Task: estimate the DFT (PBEsol) result for AlGa2PAs2 (space group C2).
Answer: calculated smallest direct gap 1.224 eV

Q: What does GW (G0W0@PBE) give for wurtzite MgO (space group P63mc)?
A: The calculated smallest direct gap is 5.661 eV.
Measurements on MgO (rock salt, Fm-3m) find a band gap of 7.7 eV.

Task: estimate the rev-vdW-DF2 result for GeSb2Te4 (space group R3m).
Answer: calculated smallest direct gap 0.251 eV

Q: What does PBE0@PBE give for Ca6N2PSb (space group P4/mmm) (with the lattice vectors of Ca6N2PAs)?
A: The calculated smallest direct gap is 2.140 eV.

Task: estimate the HSE06 hybrid DFT result for Bi6S2Se3Te4 (space group Cm).
Answer: calculated smallest direct gap 0.551 eV

Q: What does HSE06@PBE give for Cs2Pb2Cl3Br3 (space group Cm) (-1.6% biaxial strain in the (100) plane)?
A: The calculated smallest direct gap is 1.890 eV.
When unstrained CsPbBr1.5Cl1.5 (alloy, Pnma) is measured, the band gap is 2.6 eV (diffuse reflectance).

Q: What does r2SCAN meta-GGA give for marcasite FeS2 (space group Pnnm) ((001) in-plane biaxial strain of +2%, no out-of-plane cell relaxation)?
A: The calculated smallest direct gap is 1.435 eV.

Q: What does PBEsol+D3 give for CdPbI4 (space group P3m1)?
A: The calculated smallest direct gap is 2.274 eV.

Q: What does DFT (PBEsol) give for BiLiO3 (space group R-3c) (with the lattice vectors of LiNbO3)?
A: The calculated smallest direct gap is 1.375 eV.
Experiment gives unstrained BiLiO3 (Pccn) an optical gap of 1.8 eV (diffuse reflectance).

Q: What does HSE06@PBE give for Sn2SbS2I3 (space group Cmc21)?
A: The calculated smallest direct gap is 1.280 eV.
In experiments on Sn2SbS2I3 (Cmcm), the band gap is 1.5 eV (photoconductivity).

Q: What does LAK give for TiZrSe4 (space group P21)?
A: The calculated smallest direct gap is 0.742 eV.

Q: What does PBE0@PBE give for B3P2As (space group P3m1)?
A: The calculated smallest direct gap is 4.164 eV.

Task: estimate the GLLB-SC result for AgK2SbCl6 (space group Fm-3m).
Answer: calculated smallest direct gap 3.278 eV

Task: estimate the DFT (PBE) result for Li2LuCl5 (space group I4/m) (-0.75% uniaxial strain along [110]).
Answer: calculated smallest direct gap 4.919 eV

Q: What does HSE06@PBE give for WO3 (space group P-421m)?
A: The calculated smallest direct gap is 2.772 eV.
In the lab, WO3 (P21/c) shows a smallest direct gap of 3.5 eV (direct optical gap, photoelectrochemical).

Task: estimate the DFT (PBEsol) result for B5NP4 (space group Cm) (ε_[010] = -3%, uniaxial).
Answer: calculated smallest direct gap 0.921 eV

Q: What does HSE06@PBE give for AlIn2As3 (space group Cc) ((010) in-plane biaxial strain of +1%)?
A: The calculated smallest direct gap is 0.901 eV.

Q: What does LAK give for CdHgSSe (space group Pmm2)?
A: The calculated smallest direct gap is 0.446 eV.

Task: estimate the r²SCAN+rVV10 result for ScLaO3 (space group P63/mmc).
Answer: calculated smallest direct gap 3.805 eV
When ScLaO3 (Pnma) is measured, the band gap is 6.0 eV (onset of optical conductivity).

Q: What does HSE06 hybrid DFT give for CeSrO3 (space group P3m1) ((0001) in-plane biaxial strain of -4.5%)?
A: The calculated smallest direct gap is 3.648 eV.

Q: What does DFT-LDA give for CdCaF4 (space group R-3m) ((10-10) in-plane biaxial strain of +1.5%)?
A: The calculated smallest direct gap is 4.167 eV.

Q: What does DFT (PBE) give for NbPb2ScO6 (space group Pmm2) ((010) in-plane biaxial strain of -3%, no out-of-plane cell relaxation)?
A: The calculated smallest direct gap is 2.295 eV.
When unstrained NbPb2ScO6 (alloy, Pm-3m) is measured, the band gap is 3.2 eV (optical absorption edge).

Task: estimate the DFT (PBE) result for Zr3TiS4Se4 (space group P3m1) (remark: doubtful: the gap is so narrow that the bands may be crossed or inverted).
Answer: calculated smallest direct gap 0.216 eV

Task: estimate the DFT-LDA result for Mg4SeTe3 (space group P3m1).
Answer: calculated smallest direct gap 1.923 eV

Task: estimate the rSCAN result for Hf2SrBaO6 (space group R3m) (remark: doubtful).
Answer: calculated smallest direct gap 4.259 eV

Q: What does HSE06 hybrid DFT give for AlPS4 (space group P-42c) ((001) in-plane biaxial strain of +0.8%)?
A: The calculated smallest direct gap is 3.926 eV.

Task: estimate the HSE06@PBE result for Zr2SrBaO6 (space group P4/mmm) ((001) in-plane biaxial strain of +1%).
Answer: calculated smallest direct gap 5.362 eV

Q: What does GW (G0W0@PBE) give for AlYIn2N4 (space group Cm)?
A: The calculated smallest direct gap is 1.426 eV.

Q: What does HSE06 hybrid DFT give for TiZrPb2O6 (space group P4/mmm) (pressure: 9 GPa)?
A: The calculated smallest direct gap is 2.807 eV.

Task: estimate the DFT (PBE) result for ZnCs4Cl6 (space group Im-3m).
Answer: calculated smallest direct gap 3.925 eV

Q: What does HSE06@PBE give for wurtzite ZnO (space group P63mc) (+1.5% uniaxial strain along [11-20], other dimensions held)?
A: The calculated smallest direct gap is 2.534 eV.
As measured, unstrained ZnO (P63mc) has a band gap of 3.4 eV (298 K).

Q: What does AM05 give for Bi2O2Se (space group I4/mmm)?
A: The calculated smallest direct gap is 1.420 eV.